[SevenNet-0 (machine-learned potential)] Ti7AlN2 (Fm-3m): ΔEf = -0.9 eV atom⁻¹
[r2SCAN+D3(BJ)] Mg2In2O5 (R3m), +3% uniaxial strain along [0001]: calculated smallest direct gap = 2.189 eV
[r2SCAN] GeSiC (P3m1): density of electronic states g(E) within roughly 0.2 eV on either side of the Fermi level = 0.173 states/eV per atom
[r2SCAN] Mg3GeSe4 (I-42m): lowest zone-centre optic mode frequency (negative when imaginary) = 58.81 1/cm, orientationally averaged electronic relative permittivity εr,∞ = 5.561, directionally averaged long-wavelength refractive index = 2.358, birefringence Δn (ne − no) = -0.061
[LDA] BaZnIn3 (I4mm): volume per atom = 25 Å^3/atom
[HSE06] Ba2ZnAu (P3m1) (remark: doubtful): average Fermi velocity = 2.875 10⁵ m/s
[HSE06] Ca2PtGaN (P4/mmm): ΔEf = -0.5 eV atom⁻¹
[HSE12s] 2H-WTe2 (P63/mmc): calculated band gap Eg = 1.1 eV; vs experimental value: WTe2 (1T' monolayer, Pmn21): band gap 0.06 eV (monolayer, film, doped, ARPES)
[PET-OMAD-S (machine-learned potential)] Zn8SeTe7 (P3m1), (10-10) biaxial strain, ε = -3%: lowest zone-centre optic mode frequency (negative when imaginary) = 18.84 1/cm
[r2SCAN] Si2GeSn (Fmm2), +0.5% strain applied along the [001] axis: energy relative to the unstrained structure = 0.170 meV/atom, applied uniaxial stress (σ > 0 for tension) = 0.463 GPa
[PBEsol] RuCuP (F-43m): ΔEf = -0.3 eV atom⁻¹
[r2SCAN] Cs2PtH4 (I4/mmm): ΔEf = -0.5 eV atom⁻¹
[r2SCAN] CdBe3S3Se (Pmm2), +1.5% uniaxial strain along [100]: volume per atom = 18 Å^3/atom
[PBEsol] Ba2HfZrO6 (P4/mmm), (001) biaxial strain, ε = -2.4%: energy relative to the unstrained structure = 21.71 meV/atom, avg. in-plane stress (+ = tension) = -10.29 GPa
[MACE-MPA-0 (machine-learned potential)] Ti3SeS5 (P31m) (remark: doubtful: it includes the strain energy of another functional's geometry): ΔEf = -1.3 eV atom⁻¹
[HSE06] YAl3C3 (P63/mmc), with the lattice vectors of ScAl3C3: calculated smallest direct gap = 1.572 eV
[PBEsol] Be3Zn2O5 (R3m): lowest zone-centre optic mode frequency (negative when imaginary) = 61.65 1/cm, orientationally averaged electronic relative permittivity εr,∞ = 3.873, directionally averaged long-wavelength refractive index = 1.968, birefringence Δn (ne − no) = 0.006
[r2SCAN] In3AlAs3Sb (Pmm2): volume per atom = 28 Å^3/atom
[PBEsol] Zr2N2Te (P63/mmc), 5 GPa (remark: without LO-TO splitting): highest Γ-point phonon frequency = 587 1/cm
[LDA] Sr2SeF2 (I4/mmm) (remark: doubtful): hole effective mass mh* harmonically averaged over directions = 0.816 m_e
[MS-PBEl] Sr2RuGa (R3m), +0.75% biaxial strain in the (0001) plane: density of electronic states g(E) within roughly 0.2 eV on either side of the Fermi level = 0.815 states/eV per atom, average Fermi velocity = 3.733 10⁵ m/s, energy relative to the unstrained structure = 1.103 meV/atom, avg. in-plane stress (+ = tension) = 0.727 GPa
[rVV10] HfWMo2Te8 (C2): volume per atom = 28 Å^3/atom
[PBEsol] LuCu2O4 (I41/a): density of electronic states g(E) within roughly 0.4 eV on either side of the Fermi level = 0.396 states/eV per atom, electron spin polarization in an energy window around EF = 28.73 %, maximum zone-centre vibrational frequency of the computational cell = 639.5 1/cm, highest spin moment of any atom = 0.243 μ_B
[HSE06] CsAlF4 (P4/mmm): calculated smallest direct gap = 9.825 eV
[optB86b-vdW] Pb3GeTe8 (P422) (remark: doubtful: it includes the strain energy of another functional's geometry): ΔEf = -0.1 eV atom⁻¹
[PET-OMAD-S (machine-learned potential)] RbLi2Bi (Fm-3m): B0 = 21 GPa
[SevenNet-l3i5 (machine-learned potential)] Ti2TaRh3 (P4/mmm): GH = 25.06 GPa, E_VRH = 71.32 GPa, C11 = 199.1 GPa, C12 = 121.7 GPa, C13 = 135.7 GPa, C33 = 207.8 GPa
[HSE06] Ga2AlPBi2 (Imm2) (remark: doubtful: it includes the strain energy of another functional's geometry): ΔEf = -0.1 eV atom⁻¹
[TM] Mg3ZnO4 (P4/mmm), -4.5% uniaxial strain along [100], other dimensions held: energy relative to the unstrained structure = 22.16 meV/atom, applied uniaxial stress (σ > 0 for tension) = -17.09 GPa
[HSE06] hexagonal antiperovskite Ba3NBi, with the lattice vectors of Ba3NSb: calculated smallest direct gap = 1.438 eV
[HSE06] Al5P2AsSb2 (R3m), -3% (0001) biaxial strain, out-of-plane dimension fixed: calculated band gap Eg = 0.5 eV
[PBEsol] ZrV4Mo3 (P4/mmm): lowest zone-centre optic mode frequency (negative when imaginary) = 118.7 1/cm, phonon resistivity ρph perpendicular to c at T = 300 K = 25.41 uOhm cm, phonon-limited electrical resistivity ρc at 300 K = 27.48 uOhm cm, electron-phonon coupling strength λ = 1.097, electronic mean free path ℓ at 300 K = 2.607 nm